DFT results

## wurtzite GaAs (P63mc)
r2SCAN+rVV10 results
volume: 22.5 A^3/atom
experiment: GaAs (F-43m): volume 22.59 Å³/atom (diffraction)

## Cu2GaAlO4 (P-3m1)
r²SCAN results
elastic constant C33: 557.0 GPa
elastic constant C44: 36.82 GPa

## LiBiTi2O6 (R3, No. 146), (0001) biaxial strain, ε = +2%
PBEsol results
remark: doubtful
hole eff. mass (directional harmonic avg.): 2.115 m_e

## half-Heusler HfNiSi
PBE results
ΔEf: -0.79 eV atom⁻¹

## rhombohedral chromium tribromide
WC results
maximum local spin moment: 3.089 μB
experiment: ordered moment 2.83 μB (rhombohedral BiI3 type, for Cr, polarized neutron diffraction)

## YScN2 (P4/mmm)
RPBE results
GH: 129.4 GPa
Hill Young's modulus EH: 307.8 GPa
elastic constant C11: 342.3 GPa
elastic constant C12: 68.91 GPa
elastic constant C13: 85.87 GPa
elastic constant C33: 320.7 GPa

## LaTaN2O (Fmmm)
LDA results
calculated min. direct gap: 0.752 eV
experiment: LaTaN2O (alloy, Imma): band gap 2.0 eV (optical measurement)

## Hf2ZrO6 (P-3m1), at 5 GPa
HSE06@PBE results
calculated min. direct gap: 5.633 eV

## Ga2AlN3 (R3)
rVV10 results
volume: 11.6 A^3/atom

## CdZn2O3 (P3m1)
LDA results
volume: 12.7 A^3/atom

## MgTaNbO6 (P-421m), -2.4% uniaxial strain along [001]
r²SCAN results
lattice constant a: 4.760 angstrom
lattice parameter c: 8.967 angstrom
density ρ: 6.442 g/cm^3
mean nearest-neighbour distance: 1.977 angstrom
minimum first-shell coordination distance d_min of Ta: 1.965 angstrom
maximum distance from Ta to its first-shell neighbors: 1.999 angstrom

## bismuth selenide (Bi2Se3), two-dimensional structure
SevenNet-0+D3(BJ) (machine-learned potential) results
ΔEf: -0.35 eV atom⁻¹

## ScGa2BN4 (Pm)
LAK results
hole eff. mass (directional harmonic avg.): 0.476 m_e

## Bi3SbTe6, two-dimensional structure
PBEsol results
CBM depth below vacuum: 4.41 eV

## tantalum pentoxide (Ta2O5) (I4/mmm, No. 139)
HSE06 results
calculated min. direct gap: 3.135 eV
experiment: Ta2O5 (Amm2): band gap 4.0 eV (powder, diffuse reflectance)

## zinc selenide (ZnSe) (P6_3mc, No. 186), constrained to the ZnS lattice
HSE06@PBE results
calculated min. direct gap: 2.903 eV
experiment: unstrained ZnSe (F-43m): band gap 2.8 eV (0 K)

## Sc2InAlO6 (R3, No. 146), (0001) biaxial strain, ε = +2%
r²SCAN results
remark: doubtful
hole eff. mass (directional harmonic avg.): 1.248 m_e

## InBAs2 (P3m1, No. 156)
PBE results
volume: 21.1 A^3/atom

## KCaHfNbO6 (F-43m, No. 216)
PBEsol results
volume: 13.0 A^3/atom

## Pb2SbNbO6 (Pmm2, No. 25)
PBEsol results
ΔEf: -1.70 eV atom⁻¹

## NaCrN2 (I-42d, No. 122), (001) biaxial strain, ε = -0.8%
SevenNet-l3i5 (machine-learned potential) results
strain energy: 0.380 meV atom⁻¹
half-trace of the in-plane stress tensor (compression negative): -0.575 GPa

## dicobalt arsenide (Co2As) (P4/nmm, No. 129), constrained to the Cu2As lattice
r²SCAN results
net magnetic moment μ: 1.19 μB/atom

## FeSi-type RuGe
PBEsol results
volume: 14.1 A^3/atom

## ordered Sn0.2Si0.8C (R3m, No. 160), (10-10) biaxial strain, ε = +1.5%
GFN1-xTB (tight binding) results
remark: doubtful
electron effective mass: 0.67 m_e